At the an estimate of Ce³⁺'s light (r²SCAN+U ΔSCF and a learned potential's force constants) level, strontium metaborate in Pbcn shows an estimated Stokes shift of Ce³⁺ of 0.08 eV and an estimated width of each of Ce³⁺'s two emission bands at 300 K of 122 meV.